Within revPBE+D3(BJ), substitutional As (As<sub>Se</sub>) in Se (#152) (substitution level 1/27) (remark: doubtful: it includes the strain energy of another functional's geometry) is found to have a substitutional energy of 0.17 eV.
A Sb-for-Sn substitution (Sb<sub>Sn</sub>) (site 1 of 2) in NaLiSn<sub>4</sub>As<sub>4</sub> (#2) (substitution level 1/12) was studied in r²SCAN, where its lattice constant a equals 4.006 Å, its b equals 6.958 Å, its cell length c equals 9.275 Å, its mean dopant–neighbour distance over the 3 closest atoms equals 2.671 Å and its per-atom volume change ΔV/V<sub>0</sub> equals 0.083 %.
Hg substituting for Ga (site 5 of 5) in GaVC2 (P1) (1 in 10) was studied in PBEsol (remark: doubtful), where its substitutional energy equals 2.79 eV.
an AgSe(110) slab (#216) (8.4 Å thick film) was studied in PBE, where its surface formation energy equals 0.24 J m-2.
The (001) surface of W2MoSiGe5 (C2) (13.5 Å film) was studied in RPBE, where its vacuum work function equals 4.20 eV.
A neutral vacant S site (Va<sub>S</sub>) in WMoSTe<sub>3</sub> (#156) (24-atom supercell, referenced to the pure elements) was studied in rev-vdW-DF2, where its ΔE<sub>f</sub> equals 4.00 eV.
Within SevenNet-l3i5 (machine-learned potential), the (11-20) surface of InAlPSb (R3m) (4.3 Å film) is found to have a surface formation energy of 0.45 J m-2.
Li<sub>2</sub>S<sub>3</sub> (#36) was studied in PBEsol, where its electron effective mass m* equals 0.59 m_0.
Within PBEsol, a hexagonal close-packed Pd(10-10) slab (14.1 Å thick film) is found to have a density of states within about 0.4 eV of the Fermi energy of 1.872 states/eV per atom.
Within MACE-MPA-0 (machine-learned potential), Al<sub>5</sub>Ga<sub>3</sub>C<sub>2</sub>O<sub>8</sub> (#1) is found to have a Hill shear modulus of 54.23 GPa, an E<sub>Hill</sub> of 139.3 GPa, a highest zone-center phonon frequency of the computed cell of 785.9 1/cm, a formation energy referenced to the Cmc21 phases of Al<sub>4</sub>CO<sub>4</sub> and Ga<sub>4</sub>CO<sub>4</sub> of 2.636 meV per atom, a Hill-averaged Poisson ratio of 0.284 and a longitudinal sound velocity v<sub>l</sub> (polycrystalline) of 7.178 km s⁻¹.
A 2D sheet of Sc<sub>4</sub>S<sub>3</sub>Se<sub>3</sub> was studied in HSE06, where its valence band maximum below the vacuum level equals 7.08 eV.
The (100) surface of CdZn4Te5 (I-4m2) (6.6 Å film) was studied in PBE, where its conduction band minimum below the vacuum level equals 3.60 eV.
a CdZn<sub>2</sub>Se<sub>3</sub>(11-20) slab (#156) (4.0 Å thick film) was studied in LDA, where its ⟨d<sub>NN</sub>⟩ equals 2.370 Å, its vertical distance between the film's topmost and bottommost nuclei equals 2.724 Å and its min. internuclear distance equals 2.331 Å.
an InPb<sub>4</sub>Te<sub>5</sub>(110) slab (#139) (6.4 Å thick film) was studied in r²SCAN, where its density of states within about 0.2 eV of the Fermi energy equals 0.181 states/eV per atom.
Rb<sub>2</sub>SnBr<sub>2</sub>I<sub>4</sub> (#44) was studied in PBE, where its ρ<sub>calc</sub> equals 4.031 g/cm³, its ⟨d<sub>NN</sub>⟩ equals 3.065 Å, its lattice constant a equals 8.257 Å, its b equals 11.74 Å, its cell length c equals 8.135 Å and its mean separation ⟨d⟩ between rubidium and its 12 closest neighbors equals 4.117 Å.
Within PBE, Pd<sub>16</sub>SbPI<sub>2</sub> (#82) is found to have a V/N of 17.2 A^3/atom.
Within PBEsol, a W-for-Nb substitution (W<sub>Nb</sub>) in TiNbSi<sub>4</sub> (#22) (substitution level 1/6) is found to have a substitutional energy of 0.80 eV.
a ZrTaC<sub>2</sub>(110) slab (#123) (6.9 Å thick film) was studied in r²SCAN (remark: doubtful: it includes the strain energy of another functional's geometry), where its surface formation energy equals 1.54 J m-2.
a SnGeO<sub>4</sub>(010) slab (#65) (6.6 Å thick film) was studied in PBEsol, where its conduction band minimum below the vacuum level equals 6.38 eV.
A 2D sheet of MoSSe (#164) (5-layer) was studied in HSE06@PBE (remark: doubtful), where its valence band maximum below the vacuum level equals 4.73 eV.
Within SevenNet-0 (machine-learned potential), a neutral vacant Co site (Va<sub>Co</sub>) (site 1 of 2) in G-phase Zr<sub>6</sub>Co<sub>7</sub>Al<sub>16</sub> (29-atom supercell, referenced to the pure elements) is found to have a ΔE<sub>f</sub> of 1.44 eV.
CaZn<sub>3</sub>F<sub>8</sub> (#221) was studied in SevenNet-0 (machine-learned potential) (remark: doubtful: the cell and its end members may not have kept one structure), where its formation energy referenced to the Fm-3m phases of CaF<sub>2</sub> and ZnF<sub>2</sub> equals 29.95 meV per atom.
Within RPBE, a Sb-for-Zn substitution (Sb<sub>Zn</sub>) (site 1 of 3) in Mg<sub>3</sub>Zn<sub>3</sub>S<sub>5</sub>Se (#156) (substitution level 1/12) (remark: doubtful) is found to have a total magnetic moment per cell of 0.997 Bohr magnetons.
Within PBEsol, a KAlMo<sub>2</sub>O<sub>8</sub>(10-10) slab (#164) (9.7 Å thick film) is found to have a conduction band minimum below the vacuum level of 5.88 eV.
Within PBE, Ga<sub>3</sub>Al<sub>3</sub>Sb<sub>3</sub>BiAs<sub>2</sub> (#8) is found to have a V/N of 28.2 A^3/atom.
Within PET-MAD-S 1.6+D3(BJ) (machine-learned potential), wurtzite InN is found to have a V/N of 15.4 A^3/atom. Experiment gives it a volume of 15.39 Å³/atom (diffraction).
Within HSE06@PBE, CdPbO<sub>2</sub> (#99) is found to have a computed energy band gap of 1.38 eV.
A neutral Li interstitial in KNaBr2F8 (I422) (24-atom cell, from the pure elements) was studied in MACE-MPA-0+D3(BJ) (machine-learned potential), where its ΔE<sub>f</sub> equals -3.10 eV.
3R-InSe was studied in PBE+D3(BJ), where its lattice constant a equals 4.038 Å, its cell length c equals 24.92 Å, its ρ<sub>calc</sub> equals 5.488 g/cm³, its ⟨d<sub>NN</sub>⟩ equals 2.662 Å and its mean spacing of neighbouring layers equals 8.305 Å. Experimentally, InSe (R3m) has a = 4 Å (rhombohedral, X-ray diffraction) and a density of 5.59 g/cm³ (rhombohedral).
a LiNiOS(11-20) slab (#160) (6.1 Å thick film) was studied in PBE, where its surface formation energy equals 0.78 J m-2.
a KCuS<sub>2</sub>(100) slab (#63) (10.8 Å thick film) was studied in PBEsol+D3(BJ) (remark: doubtful: it includes the strain energy of another functional's geometry), where its surface formation energy equals 0.41 J m-2.
A neutral Hf-on-Ta antisite (site 1 of 2) in HfTa2ZrSi4 (Pmm2) (32-atom cell, from the pure elements) was studied in r²SCAN, where its ΔE<sub>f</sub> equals -0.28 eV.